With r2SCAN, we obtain for MoCo3 (P-6m2) a volume of 12.1 Å³/atom. Experimentally, MoCo3 (P63/mmc) has a volume of 11.69 Å³/atom (diffraction). With vdW-DF-cx, we obtain for TaRuIrCo (No. 47) (at 7.5 GPa) a volume of 13.4 Å³/atom. With PBEsol, we obtain for MgAl4HfN6 (Cm) (remark: doubtful: the k-points may have missed a band edge, or a crossing of bands) a hole mass (harmonic mean over directions) of 1.633 m_e. With HSE06@PBE, we obtain for Ba₂ZrSnO₆ (No. 123) (+1.5% uniaxial strain along [001]) a theoretical smallest direct gap of 4.179 eV. As measured, unstrained BaZr0.5Sn0.5O3 (alloy, Pm-3m) has a band gap of 4.2 eV (UV-vis diffuse reflectance at room temperature). With PBE+D3(BJ), we obtain for TiMoS2Se2 (P3m1) (on the lattice of WMoS2Se2) a density of states at the Fermi level of 0.222 states/eV per atom. Calculations on a sheet of TaSe2 (on the lattice of TaS2) with r2SCAN yield a density of states at the Fermi level of 0.687 states/eV per atom. Calculations on TiNbAl₆ (No. 123) with PET-MAD-S 1.6 (machine-learned potential) yield an elastic constant C44 of 101.4 GPa, a Poisson's ratio (Hill average) of 0.171, a longitudinal speed of sound in a polycrystal of 7.639 km/s, a transverse speed of sound in a polycrystal of 4.814 km/s and an elastic Debye temperature of 630.0 K. Calculations on BaMgCd2O4 (P4/mmm) with PBEsol yield a formation energy of -1.46 eV/atom. With r²SCAN+D3(BJ), we obtain for HfZr3S8 (P-4m2) a mean electron effective mass of 0.23 m_e. With HSE06, we obtain for ordered In₀.₅Al₁.₅O₃ (No. 148) a theoretical smallest direct gap of 5.315 eV. With LAK, we obtain for Pb₂BiNbO₆ (No. 38) (+2% uniaxial strain along [001]) a theoretical smallest direct gap of 2.425 eV. Calculations on NbCo₆Ge₆ (No. 191) with PBEsol yield a density of states within about 0.4 eV of the Fermi level of 0.764 states/eV per atom.